DFT results

Q: What does DFT (PBEsol) give for Hf₃ScN (Pmn2₁)?
A: The calculated bandgap energy is 0.00 eV.

Q: What does hybrid DFT (HSE06) give for AlZnAsS (R3m)?
A: The calculated bandgap energy is 2.30 eV.

Task: estimate the DFT (r2SCAN) result for Cu₂Fe₃Mn₃ (Pmmm).
Answer: calculated bandgap energy 0.00 eV

Q: What does r2SCAN+U give for Cr₇FeSr₁₆Sb₈O₄₈ (I4/m)?
A: The calculated bandgap energy is 1.99 eV.

Task: estimate the hybrid DFT (HSE06) result for RuTeSe (P2₁3).
Answer: calculated bandgap energy 1.15 eV

Task: estimate the DFT (r2SCAN) result for PbPd₆Li (P6₃/mmc).
Answer: calculated bandgap energy 0.00 eV

Task: estimate the hybrid DFT (HSE06) result for Cd(NO₃)(OH)·H₂O (Pbca).
Answer: calculated bandgap energy 5.21 eV

Q: What does HSEsol give for MgCa₁₅Sr₈Sb₁₆ (Cm)?
A: The calculated bandgap energy is 1.61 eV.

Q: What does G0W0 with spin-orbit coupling give for InRbTe (P6₃mc)?
A: The calculated bandgap energy is 1.77 eV.

Task: estimate the DFT (r2SCAN) result for Rh₅LaSi₂ (Immm).
Answer: calculated bandgap energy 0.00 eV

Task: estimate the hybrid DFT (HSE06) result for MnGe₂O₆ (P4₂/mnm).
Answer: calculated bandgap energy 3.06 eV

Q: What does G0W0 with spin-orbit coupling give for Zn₅Se₄S (I4̄)?
A: The calculated bandgap energy is 2.74 eV.
Experiment gives ZnS0.2Se0.8 (P63mc) a band gap of 2.84 eV (nanostructure, UV-vis absorption edge).

Task: estimate the DD-r2SCANH with spin-orbit coupling result for In₂SeS₂ (Cc).
Answer: calculated bandgap energy 1.98 eV

Task: estimate the hybrid DFT (HSE06) result for CaRb₂Cl₄ (I4/mmm).
Answer: calculated bandgap energy 6.18 eV

Task: estimate the hybrid DFT (HSE06) result for TbPdGe (Pnma) (remark: 4f levels left out).
Answer: calculated bandgap energy 0.00 eV

Q: What does hybrid DFT (HSE06) give for CdAl4As4S (R3m)?
A: The calculated bandgap energy is 2.24 eV.